With r2SCAN+SOC, we obtain for BaAg₂Sn₂ in I4/mmm a volume of 27.0 Å³ per atom. Measurements on it find a volume of 26.26 Å³/atom (diffraction).
Calculations on a neutral In vacancy (V_In) (site 8 of 8) in In₈P₃As₄Sb in R3m (48-atom cell, from the pure elements) with LDA (remark: doubtful: it includes the strain energy of another functional's geometry) yield a formation energy of 4.30 eV.
Calculations on a (100)-oriented surface of SrLaNiO₄ in I4mm (7.6 Å film) with HSE06 (remark: doubtful) yield a work function of 3.70 eV.
Calculations on a (11-20)-oriented surface of CdGa₄Sb₄S in R3m (8.6 Å film) with HSE06 yield a mean distance to the nearest neighbour of 2.559 Å, a distance between the film's outermost nuclei of 7.172 Å and a shortest distance between two atoms of 2.236 Å.
With r2SCAN-L, we obtain for Li₃RuO₄ in P2/c a largest spin moment on one atom of 1.840 μB.
Calculations on the (110) surface of Co4Ga3Al in P4/mmm (6.0 Å film) with SevenNet-0 (machine-learned potential) yield a surface energy of 1.64 J/m².
Calculations on a (010)-oriented surface of calcium wolframate (CaWO₄) in P2/c (11.5 Å film) with revTPSS (remark: doubtful: it includes the strain energy of another functional's geometry) yield a surface energy of 0.39 J/m².
With vdW-DF2, we obtain for the (001) surface of TaRhP in Pnma (7.1 Å film) a density of states within about 0.2 eV of the Fermi level of 0.808 states/eV per atom.
With LDA, we obtain for Mg2TeCl2 in R-3m a formation energy of -1.44 eV per atom.
With vdW-DF-C09, we obtain for Y₆SbP₂Se₃ in P-1 a density of states within about 0.4 eV of the Fermi level of 0.328 states/eV per atom.
With r2SCAN, we obtain for a (11-20)-oriented surface of Ag₂Al₇ in P-31m (10.2 Å film) a work function of 4.21 eV.
Calculations on a (110)-oriented surface of LaIr₂Al₃ in Cmcm (12.3 Å film) with HSE06 yield a density of states within about 0.2 eV of the Fermi level of 0.424 states/eV per atom.
Calculations on Au substituting for Si in BaSi2 in P4332 (1 in 16) with HSE06 yield a calculated widest gap near the Fermi level of 0.231 eV and a calculated gap between filled and empty levels of 0.000 eV. Measurements on undoped BaSi2 (orthorhombic BaSi2 type, Pnma) find a band gap of 1.3 eV (300 K, indirect).
Calculations on a neutral native O interstitial (Oᵢ) in argyrodite Li₆PO₅Br (52-atom cell) with TASK (remark: doubtful: the run may have ended in a false, metastable or unconverged electronic or spin state) yield a calculated widest gap near the Fermi level of 7.465 eV and a calculated gap between filled and empty levels of 0.000 eV.
With DD-r2SCANH, we obtain for Ta substituting for Sb (5-fold site) in stibnite Sb2S3 in Pnma (1 in 16) (remark: doubtful: the moment doesn't fit the electron count, so bands are partly filled on this k-mesh) a calculated widest gap near the Fermi level of 0.825 eV, a calculated gap between filled and empty levels of 0.000 eV, a net spin moment of the cell of 0.998 μB and a largest spin moment on one atom of 0.516 μB. When undoped Sb2S3 (Pnma) is measured, the band gap is 1.62 eV.
With LDA, we obtain for a (110)-oriented surface of ScRh₄ in I4/m (12.9 Å film) (remark: doubtful: it includes the strain energy of another functional's geometry) a surface energy of 3.05 J/m².
With r2SCAN, we obtain for an ultrathin sheet of ScHfTe₄ in P2/m (3 layers) a density of states within about 0.2 eV of the Fermi level of 0.346 states/eV per atom.
With HSE06, we obtain for the (100) surface of Rb2MgClBr3 in Immm (7.5 Å film) a calculated band gap of 4.39 eV.
Calculations on a neutral Mo vacancy (next to 6 Mo and 2 Ti) in TiMo8 in I4/mmm (27-atom cell) with GAM yield a density of states within about 0.4 eV of the Fermi level of 0.707 states/eV per atom.
With vdW-DF-C09, we obtain for Rh on the Ni site (Rh_Ni) (site 1 of 2) in Mg₂Ni₃O₈ in C2/m (1 in 6) a net spin moment of the cell of 0.960 μB and a largest spin moment on one atom of 0.492 μB.
Calculations on ScCrW₄ in Cm with r2SCAN yield a calculated band gap of 0.00 eV.
With GFN1-xTB (tight binding), we obtain for Al5GaP2As4 in C2 an energy of mixing from Al3PAs2 and Ga3PAs2 in the Immm structure of -18.39 meV/atom.
Calculations on Zn on the Sn site (Zn_Sn) in cubic perovskite barium metastannate (1 in 8) with PBEsol (remark: doubtful) yield a substitution energy of 4.43 eV.
With PBEsol+DMFT, we obtain for AgNbSe₃ in Cmcm a calculated band gap of 0.00 eV.